Simulation summary

MnGa₂MoO₆ (C2/c), T = 600 K / r2SCAN+U / phonon frequency below which 50% of the heat is carried: 64 cm^-1 / phonon frequency below which 90% of the heat is carried: 171 cm^-1
RbLi(NH₂)₂ (Pnma), holes / HSE06+SOC / Seebeck coefficient S at T = 900 K and doping concentration 1e+18 cm⁻³: 790 uV/K / Seebeck coefficient S at T = 900 K and doping concentration 1e+19 cm⁻³: 591 uV/K / Seebeck coefficient S at T = 900 K and doping concentration 1e+20 cm⁻³: 393 uV/K / Seebeck coefficient S at T = 900 K and doping concentration 1e+21 cm⁻³: 197 uV/K
BiZnO2F (P4mm) / r2SCAN+rVV10 / Bi phonon band center: 112 cm^-1 / Zn phonon band center: 198 cm^-1 / O phonon band center: 421 cm^-1 / F phonon band center: 214 cm^-1
BaSr₃Bi₂O (I4mm), T = 300 K / r2SCAN+rVV10 / phonon frequency below which 50% of the heat is carried: 41 cm^-1 / phonon frequency below which 90% of the heat is carried: 114 cm^-1
hexagonal tripotassium bismuthide (P6₃/mmc) / r2SCAN+rVV10 and r2SCAN / electron Fröhlich coupling constant: 0.616 / electron polaron binding energy: 6.7 meV / conduction-band polaron mass: 0.11 mₑ / effective longitudinal optical phonon frequency: 11 meV
calcium pyrotantalate (Cmc2₁) / r²SCAN (remark: has imaginary modes) / largest imaginary phonon frequency: -123 cm^-1 / maximum phonon frequency: 938 cm^-1 / highest LO phonon frequency at Γ: 883 cm^-1
LiBaPO4 (P31c), electrons / HSE06+SOC / Seebeck coefficient S at T = 300 K and doping concentration 1e+18 cm⁻³: -418 uV/K / Seebeck coefficient S at T = 300 K and doping concentration 1e+19 cm⁻³: -226 uV/K / Seebeck coefficient S at T = 300 K and doping concentration 1e+20 cm⁻³: -76 uV/K
Li2MnF6 (P-3m1) / r2SCAN+U / atomic volume: 10.1 Å³ per atom; vs observed: volume 10.44 Å³/atom (diffraction)
Mg2SnF6 (P-31m) / r²SCAN / maximum phonon frequency: 562 cm^-1 / highest LO phonon frequency at Γ: 562 cm^-1 / arithmetic mean of the phonon frequencies: 265 cm^-1 / first-moment Debye temperature: 508 K / width of the widest forbidden frequency range between phonon bands: 0 cm^-1 / ZPE: 49.2 meV per atom
Pt3Sb (I4/mmm) / HSE06+SOC / undoped Seebeck coefficient at 300 K: -5 uV/K / undoped Seebeck coefficient at 600 K: -7 uV/K / undoped Seebeck coefficient at 900 K: -4 uV/K
Ge2Se3S (Cm) / r2SCAN+rVV10 / vib. free energy (50 K): 31 meV per atom / vib. free energy (100 K): 26 meV per atom / vib. free energy (200 K): 3 meV per atom / vib. free energy (298 K): -31 meV per atom / vib. free energy (600 K): -176 meV per atom / vib. free energy (1000 K): -426 meV per atom
stannite copper manganese tin sulfide (I4̄2m), T = 300 K / r²SCAN / phonon frequency below which 50% of the heat is carried: 38 cm^-1 / phonon frequency below which 90% of the heat is carried: 69 cm^-1